C3H14FInN2O6P2 (P-1): theory against experiment

Volume. Calculations give 8.83 Å³/atom with r2SCAN+rVV10. Experiment gives 9.14 Å³/atom (293 K, diffraction).